Calculated properties

ordered HfCuGe0.5Si0.5As in P-4m2, tetragonal / r²SCAN+SOC / volume: 16.1 Å³/atom
C4OS5 in Pc, monoclinic, at 2 GPa / r²SCAN+D3(BJ) / volume: 16.1 Å³/atom [measured: C4OS5 (Pc) at ambient pressure: volume 18.66 Å³/atom (294 K, diffraction)]